We ran r2SCAN+rVV10 on CrInO3 (Pnma, orthorhombic) and found that its volume is 10 Å³/atom.
We ran DFT (r2SCAN) on Mn2O4Sc (Imma, orthorhombic) and found that its volume is 12 Å³/atom.
We ran r2SCAN+rVV10 on Cd7InNa12 (R-3, rhombohedral) and found that its volume is 28 Å³/atom.
We ran DFT (r2SCAN) on Ga2SbSc5 (I4/mcm, tetragonal) and found that its volume is 21 Å³/atom.
We ran r2SCAN+rVV10 on AsO6SbTl2 (R3, rhombohedral) and found that its volume is 16 Å³/atom.
When Al15InSe8Si8 (C2, monoclinic) is calculated with r2SCANh, the volume is 24 Å³/atom.
When AlInN2 (P1, triclinic) (spin-restricted) is calculated with DFT (r2SCAN), the volume is 13 Å³/atom.
We ran r2SCAN+rVV10 on orthorhombic CsCaI3 (Pnma) and found that its volume is 43 Å³/atom.
We ran DFT (r2SCAN) on Ni3S8Ta2 (Pbam, orthorhombic) and found that its volume is 19 Å³/atom. When it is measured, the volume is 18.10 Å³/atom (diffraction).
When GaN2V4 (Cmcm, orthorhombic) is calculated with DFT (r2SCAN), the volume is 11 Å³/atom.
We ran r2SCAN+rVV10 on Al2Ca3O6 (I4/mmm, tetragonal) and found that its volume is 11 Å³/atom. Experiment gives Al2Ca3O6 (Pm-3m) a volume of 13.43 Å³/atom (diffraction).
When Ge3La8STe4 (R-3m, rhombohedral) is calculated with r2SCAN+rVV10, the volume is 32 Å³/atom.